## NbReS2Se2 (P3m1)
rev-vdW-DF2 results
net magnetic moment μ: 0.0 μB per atom

## Mn3Co6Ga2Ge (P-3m1), under uniaxial strain of -4.5% in the [11-20] direction, other dimensions fixed
DFT-PBE results
remark: doubtful
net magnetic moment μ: 1.1 μB per atom

## VMoSSe3 (P3m1), in the WMoSSe3 lattice
rVV10 results
net magnetic moment μ: 0.2 μB per atom

## Eu2SeTe (P4/mmm)
DFT-PBE results
net magnetic moment μ: 3.5 μB per atom

## K2NaV3F12 (R-3m)
PBE+U results
net magnetic moment μ: 0.3 μB per atom

## Sr3CdFe2O6 (C2/m), -1.6% biaxial strain in the (100) plane
DFT-PBE results
net magnetic moment μ: 0.5 μB per atom

## HfCo6Zn5Ga (P-6m2)
DFT-PBE results
net magnetic moment μ: 0.0 μB per atom

## Hg4CrGaO7 (P6_3/mmc)
PBE+U results
net magnetic moment μ: 0.2 μB per atom

## VNbO4 (Pc)
DFT-PBE results
net magnetic moment μ: 0.3 μB per atom

## FeB4O7 (Cmcm)
PBE+U results
net magnetic moment μ: 0.0 μB per atom

## MnFePdNi5 (P4/mmm), (001) plane strained biaxially by -2.25%, remaining dimensions unchanged
DFT (LDA) results
net magnetic moment μ: 1.1 μB per atom

## Cr2AlVSe6 (R3), on the lattice of Cr2AlNbSe6
DFT-PBE results
net magnetic moment μ: 0.8 μB per atom

## Li2CrF6 (P4_2/mnm), uniaxially strained by +1% along [001]
vdW-DF-C09 results
net magnetic moment μ: 0.2 μB per atom

## AgNiHfF7 (Cmcm)
DFT-r2SCAN results
net magnetic moment μ: 0.2 μB per atom

## EuSiSb2 (P3m1)
DFT-PBEsol results
net magnetic moment μ: 1.9 μB per atom

## MoNi2Sn (Fm-3m), +1% equibiaxial strain in (001)
LDA (VWN) results
net magnetic moment μ: 0.2 μB per atom

## Fe3NiSi (P2_13), (001) plane strained biaxially by +3.6%, remaining dimensions unchanged
DFT-PBEsol results
net magnetic moment μ: 1.4 μB per atom

## SrVO2Se (P4/mmm), in the SrNbO2Se lattice
DFT-PBEsol results
remark: doubtful
net magnetic moment μ: 0.2 μB per atom

## Fe2Ni (I4/mmm)
BLYP results
net magnetic moment μ: 1.8 μB per atom

## BiFeO3 (R3c), magnetic ordering: ferromagnetic
DFT-PBE results
net magnetic moment μ: 0.7 μB per atom
experimental value: BiFeO3 (perovskite): saturation moment per atom 0.01 μB (in a saturating field, 5 K, weak ferromagnetism of canted antiferromagnet, epitaxial film, SQUID magnetometry)

## Ba2MnTeO6 (I4/mmm)
DFT-r2SCAN results
net magnetic moment μ: 0.0 μB per atom

## NiFe (Pm-3m)
DFT-r2SCAN results
net magnetic moment μ: 1.9 μB per atom
experimental value: Fe0.5Ni0.5 (alloy, Fm-3m): saturation moment per atom 1.69 μB (experimental value quoted from Swartzendruber et al.)

## HMnO2 (P21/c)
DFT (LDA) results
net magnetic moment μ: 0.5 μB per atom

## Fe3Ni2 (Immm)
DFT-r2SCAN results
net magnetic moment μ: 2.0 μB per atom
experimental value: Fe0.6Ni0.4 (alloy, Fm-3m): saturation moment per atom 1.78 μB (magnetisation)

## B2 FeCo
DFT-r2SCAN results
net magnetic moment μ: 2.4 μB per atom
experimental value: saturation moment per atom 2.35 μB (CuZn type, 0 K, ordered state)

## Rb2Ni3MnF12 (R-3m)
PBE+U results
net magnetic moment μ: 0.5 μB per atom

## Ba2RuSnO6 (P4/mmm), uniaxially strained by -2% along [100]
DFT-PBE results
net magnetic moment μ: 0.2 μB per atom

## Ru3Co2Ni (P-3m1), in the Fe3Co2Ni lattice
DFT-r2SCAN results
net magnetic moment μ: 0.8 μB per atom

## MnSnCl6 (R3), (0001) plane strained biaxially by +3%, remaining dimensions unchanged
rev-vdW-DF2 results
net magnetic moment μ: 0.6 μB per atom

## AgCrSSe (R3m), at 6 GPa
DFT-PBEsol results
net magnetic moment μ: 0.8 μB per atom

## Na8CrAs4 (Fd-3m)
DFT-PBE results
net magnetic moment μ: 0.2 μB per atom

## Sr2TiRuO6 (P4/mmm), at 2 GPa
AM05 results
remark: doubtful
net magnetic moment μ: 0.0 μB per atom